Computed values

We ran r²SCAN on rock-salt HfN [Fm-3m] (+3% biaxial strain in the (001) plane) and found that its volume is 12.0 Å³/atom. Experimentally, unstrained HfN (Fm-3m) has a volume of 11.53 Å³/atom (diffraction).
We ran PET-OMAD-S+D3(BJ) (machine-learned potential) on ordered Sn0.2Si0.8C [R3m] (+2.4% biaxial strain in the (11-20) plane) and found that its volume is 11.6 Å³/atom.
When Cu3TaAs2I2 [Cmm2] is calculated with PBE, the volume is 26.3 Å³/atom.
When Co3Pd [C2/m] is calculated with PBEsol, the volume is 11.6 Å³/atom.
We ran PET-MAD-S 1.6 (machine-learned potential) on ScTaB2 [Pmn21] (-0.75% uniaxial strain along [010]) and found that its volume is 11.9 Å³/atom.
We ran PBE on Ru2CoNiSi8 [C2/m] (-1% biaxial strain in the (001) plane) and found that its volume is 14.0 Å³/atom.
When rhombohedral lithium niobate [R3c] is calculated with PBE, the volume is 11.0 Å³/atom. In experiments on it, the volume is 10.55 Å³/atom (diffraction).
When SnSiGe2 [P-4m2] (-2% uniaxial strain along [100]) is calculated with LDA, the volume is 23.8 Å³/atom.
We ran rev-vdW-DF2 on Ge2Al2Te5 [P-3m1] (+1.2% biaxial strain in the (0001) plane) and found that its volume is 27.7 Å³/atom.
We ran MACE-MPA-0 (machine-learned potential) on Sr2ZrSnO6 [P4/mbm] and found that its volume is 14.0 Å³/atom.
When NbMoReWS8 [Pmm2] (+1% biaxial strain in the (010) plane) is calculated with r2SCAN+D3(BJ), the volume is 18.2 Å³/atom.
We ran vdW-DF on Sn2Si3CGe4 [R3m] (at 2 GPa) and found that its volume is 23.4 Å³/atom.
We ran LDA on LaSc2S4I [P4/mmm] (-1% uniaxial strain along [100]) and found that its volume is 29.0 Å³/atom.
We ran PBEsol on MnP-type nickel monosilicide [Pnma] (at 2.5 GPa) and found that its volume is 11.6 Å³/atom. Measurements on NiSi (Pnma) at ambient pressure find a volume of 12.10 Å³/atom (diffraction).
When InBSb2 [P-4m2] (+2% biaxial strain in the (001) plane) is calculated with r²SCAN, the volume is 26.6 Å³/atom.
We ran PBEsol on YVO4 [I41/amd] (+1.5% uniaxial strain along [110]) and found that its volume is 13.2 Å³/atom. Experimentally, unstrained YVO4 (I41/amd) has a volume of 13.28 Å³/atom (diffraction).
When ordered Ga0.75Al0.25N [P3m1] (-2.25% uniaxial strain along [0001]) is calculated with PET-OMAD-S+D3(BJ) (machine-learned potential), the volume is 10.8 Å³/atom.
When W3TaSe5Te3 [Pm] is calculated with PBE+D3(BJ), the volume is 21.7 Å³/atom.
We ran LAK on AlBN2 [P3m1] and found that its volume is 8.3 Å³/atom.
When rock-salt titanium carbide [Fm-3m] is calculated with r²SCAN, the volume is 10.2 Å³/atom. In the lab, TiC (Fm-3m) shows a volume of 10.13 Å³/atom (diffraction).
We ran LDA on In2BSbAs2 [Imm2] (-0.75% biaxial strain in the (001) plane) and found that its volume is 23.8 Å³/atom.
We ran MACE-MPA-0 (machine-learned potential) on SiGe [P63/mmc] and found that its volume is 18.4 Å³/atom.
When ordered Al0.5Ga0.5P [F-43m] is calculated with GFN1-xTB (tight binding), the volume is 21.9 Å³/atom.
When Ti3Co2Al2 [C2/m] is calculated with PBEsol, the volume is 13.7 Å³/atom.
We ran PET-OMat-S (machine-learned potential) on Mn2FeTe3 [R-3c] (-3% biaxial strain in the (0001) plane) (remark: doubtful: it relaxed to a cell whose proportions differ from the given one's by over 8%) and found that its volume is 21.0 Å³/atom.
We ran PBEsol on YGe2NbO8 [I-4] (+2% uniaxial strain along [100]) and found that its volume is 10.6 Å³/atom.
When ZrReS2Te2 [P-6m2] (at 1.5 GPa) is calculated with r2SCAN+D3(BJ), the volume is 22.0 Å³/atom.
We ran r²SCAN on ordered Ba0.5Ca0.5ZrO3 [P4/mmm] and found that its volume is 14.4 Å³/atom.
When Cd2ZnSeTe2 [Imm2] (+1% biaxial strain in the (100) plane) is calculated with Stillinger-Weber (force field), the volume is 30.2 Å³/atom.
We ran SevenNet-l3i5 (machine-learned potential) on Co2PtPd [P4mm] (-2.4% biaxial strain in the (110) plane) and found that its volume is 13.3 Å³/atom.
When BaAl2PbO6 [I-42m] is calculated with PBEsol, the volume is 11.2 Å³/atom.
When B2 rhodium aluminide (at 15 GPa) is calculated with PET-MAD-S 1.6 (machine-learned potential), the volume is 12.3 Å³/atom.